SevenNet-0 (machine-learned potential) gives ZrTiN2O (C2/m) a volume of 12.5 Å³ per atom. Experiment gives unstrained AlN (P63mc) a volume of 10.43 Å³/atom (diffraction). DFT-LDA gives wurtzite AlN (uniaxial strain ∥ [0001]: +1%) a volume of 10.3 Å³ per atom.